How well do first-principles methods describe ZrRhSb (F-43m)?

Lattice constant a: calculated: r2SCAN 6.298 Å; HSE06 6.263 Å | experiment: 6.261 Å